Computed values

crystal  space group  system  method  volume [Å³ per atom]  observed
Ta4Si3Ge  Pmmm, no. 47  -  PET-MAD-S 1.6 (machine-learned potential)  16.1  -
cubic perovskite CsCdBr3  -  -  PBEsol  33.0  volume 30.28 Å³/atom (diffraction)
AlInGa2Sb4  P3m1, no. 156  1 + 1 superlattice  PBEsol  30.2  -
LaYCF  R-3m, no. 166  2 + 2 superlattice  PBEsol  17.3  -